DFT-r2SCAN run on BeCdSe2 (space group P-4m2), under biaxial strain of +1% in the (001) plane, other dimensions fixed finished: E_strained − E_unstrained = 1.604 meV per atom, ⟨σ∥⟩ (tension positive) = 1.290 GPa
LDA (VWN) run on InGeS (space group P4/nmm), on the lattice of YGeS finished: theoretical energy gap = 0.00 eV
MACE-MPA-0 (machine-learned potential) run on Cu2HgSnS4 (space group I-42m), -0.75% biaxial strain in the (001) plane finished: min. optical phonon freq. at Γ (imag. as negative) = 46.08 1/cm
HSE12s+SOC run on LaNi2Mg (space group R-3m), constrained to the LaNi2In lattice finished: N(E) within ~0.2 eV of EF = 0.477 states/eV per atom, mean Fermi velocity ⟨vF⟩ = 4.849 10⁵ m/s
HSE12s run on ZrPdIn (space group P63/mmc) finished: theoretical energy gap = 0.00 eV
DFT-r2SCAN run on Sc3NiCu2 (space group Cmmm), +3% (001) biaxial strain (remark: doubtful) finished: E_strained − E_unstrained = 13.35 meV per atom
HISS+SOC run on ordered RhBiSe0.75S0.25 (space group R3), +1.6% uniaxial deformation along [11-20] finished: cell volume per atom = 20.5 Å³/atom
DFT-r2SCAN run on Cd4SSe3 (space group R3m), +2% biaxial strain in the (0001) plane (remark: without LO-TO splitting) finished: highest-frequency Γ mode without LO–TO splitting = 268 1/cm
HSE06+D3(BJ) run on HfZr2S2Se4 (space group P3m1), +1.5% (0001) biaxial strain finished: cell volume per atom = 23.5 Å³/atom
PBEsol+U+D4 run on CaCu2SiTe4 (space group I-42m) finished: cell volume per atom = 28.1 Å³/atom
rVV10 run on Sc2Se2Te (space group R-3m) finished: theoretical Eg (direct) = 1.360 eV
DFT-PBEsol run on LiAgB2Se4 (space group I-4) (remark: without LO-TO splitting) finished: highest-frequency Γ mode without LO–TO splitting = 597 1/cm
r2SCANh run on 2H-CrS2, shear strain of +1.8% between the [11-20] and [0001] directions finished: theoretical Eg (direct) = 1.568 eV
PET-OMat-S (machine-learned potential) run on Fe2As2O7 (space group C2/m) (remark: doubtful: it relaxed to a cell whose proportions differ from the given one's by over 8%) finished: min. optical phonon freq. at Γ (imag. as negative) = -98.31 1/cm
PET-MAD-S 1.6 (machine-learned potential) run on ordered Ga0.25Al0.75As0.75Sb0.25 (space group Pmm2) (remark: without LO-TO splitting) finished: highest-frequency Γ mode without LO–TO splitting = 375 1/cm
revPBE0 run on MgO (space group P3m1), shear strain of +1.2% between the [1-100] and [11-20] directions finished: theoretical Eg (direct) = 6.034 eV [measured: unstrained MgO (Fm-3m): band gap 8.0 eV (probably optical gap)]
DFT-PBEsol run on MgY2O4 (space group Fd-3m) (remark: without LO-TO splitting) finished: highest-frequency Γ mode without LO–TO splitting = 544 1/cm
DFT-r2SCAN run on Sc2Ru4ZnGa (space group P4/mmm) finished: bulk resistivity at room temperature = 43.4 micro-ohm cm
DFT-r2SCAN run on Bi2OS2 (space group Ibam) finished: theoretical energy gap = 1.71 eV [measured: Bi2OS2 (P4/nmm): optical gap 0.99 eV (from a Tauc plot that assumes a direct transition, at an unstated temperature, by diffuse reflectance, on a powder)]
DFT-r2SCAN run on CsSnGaF6 (space group P1), -1.2% uniaxial strain along [001] (remark: doubtful) finished: cell volume per atom = 18.1 Å³/atom
DFT-HSE06 run on Sc3Co6ZnIn2 (space group C2/m) finished: N(E) within ~0.4 eV of EF = 0.292 states/eV per atom
rVV10 run on Zr3Se2 (space group I4/mmm) finished: cell volume per atom = 22.6 Å³/atom
v2-sregTM run on CaZn2Si2 (space group I4/mmm) finished: N(E) within ~0.2 eV of EF = 0.204 states/eV per atom
SevenNet-0 (machine-learned potential) run on BaCaNi (space group P21/m) (remark: doubtful: it relaxed to a cell whose proportions differ from the given one's by over 8%; without LO-TO splitting) finished: highest-frequency Γ mode without LO–TO splitting = 179 1/cm
B1WC run on AgAlS2 (space group P3m1), +0.5% biaxial strain in the (10-10) plane finished: theoretical energy gap = 2.74 eV [measured: unstrained AgAlS2 (I-42d): band gap 3.19 eV (single crystal, 300 K, thermoreflectance)]
DFT (LDA) run on CdAuSn (space group F-43m) finished: enthalpy of formation = -0.23 eV/atom
DFT-r2SCAN run on Zr2As (space group I4/mmm), +2% uniaxial deformation along [001] finished: cell volume per atom = 19.9 Å³/atom
r2SCAN+rVV10 run on ordered TiSSe0.5Te0.5 (space group P3m1) finished: min. optical phonon freq. at Γ (imag. as negative) = 27.33 1/cm
SOGGA11 run on MgTiPtCu (space group F-43m) (remark: without LO-TO splitting) finished: highest-frequency Γ mode without LO–TO splitting = 292 1/cm
DFT-HSE06 run on Cu3AsSe4 (space group P-43m) finished: theoretical energy gap = 0.00 eV [measured: Cu3AsSe4 (I-42m): band gap 0.88 eV (298 K)]
DFT-PBEsol run on Ba3Cu2Cd2As4 (space group P-3m1) finished: crystallographic density Dx = 6.363 g/cm³, mean distance to the closest neighbouring atom = 2.789 angstrom, a-axis length = 4.384 angstrom, lattice constant c = 16.68 angstrom, mean Cu-site bond distance (CN = 3) = 2.531 angstrom
DFT (LDA) run on Mn3Si (space group Pm-3n) finished: net magnetic moment μ = 0.26 μB per atom